First-principles data

crystal	symmetry	case	method	result	experimental value
SnCaTe2	R-3m, rhombohedral	H in an interstitial position	the study of a defect in HSE06 (with r2SCAN+rVV10's lattice and size correction)	donor level below the CBM (HSE06) 1.18 eV; defect acceptor ionization energy EA − EV calculated with HSE06 0.35 eV; HSE06 depth of the defect's deepest level from the nearer band edge 0.35 eV; formation energy of interstitial H⁺ at the valence band maximum (HSE06, relative to H2 gas) 1.71 eV	-
VSiO3	R-3, rhombohedral	neutral vanadium monovacancy	r2SCAN+U	change in net magnetic moment per vacancy 1 μB	-
Ga2Te3	Cc, monoclinic	-	HSE	calculated smallest direct band-gap energy Eg,dir 1.59 eV; calculated band gap including spin-orbit coupling 1.16 eV; crystal density 5.39 g/cm³; E_hull (compound itself excluded from the hull) -2 meV per atom	Ga2Te3 (F-43m): band gap 1.3 eV; Ga2Te3 (α, F-43m): density 5.57 g/cm³ (300 K)
GaAsSe	Pbam, orthorhombic	-	HSE	calculated electronic band gap 2.04 eV	-
Al5Co6Y7	C2/m, monoclinic	-	r²SCAN	net spin moment 0.00 μB/atom	-
Li3PSe4	Pmn21	-	HSE	calculated smallest direct band-gap energy Eg,dir 2.99 eV; calculated band gap including spin-orbit coupling 2.87 eV	-
Na2HgSiS4	I-4	-	r²SCAN	shear elastic modulus 10 GPa; Young's modulus (Y) 27 GPa	-
Sn8BePd39Sc7Si (011) surface	Imm2, orthorhombic	-	r²SCAN	specific surface energy 1.38 J/m^2	-
Nb5Hf11N16	P-6m2, hexagonal	neutral N monovacancy	r²SCAN	change in net magnetic moment per vacancy 0.00 μB	-
MgSe	P6_3/mmc, hexagonal	-	r2SCAN+rVV10	bulk modulus B0 68 GPa	MgSe (Fm-3m): bulk modulus 62.8 GPa (powder, energy-dispersive X-ray diffraction under pressure)
Li2Sn3O7	C2	-	G0W0 from r2SCAN (with r2SCAN's spin-orbit coupling added)	calculated direct QP gap (G₀W₀+SOC) 4.21 eV; calculated difference between the direct and fundamental band gaps (G0W0+SOC) 0.01 eV	-
MoTaAgS4	Cmcm, orthorhombic	-	r²SCAN	mean atomic volume 19.4 Å3/atom	-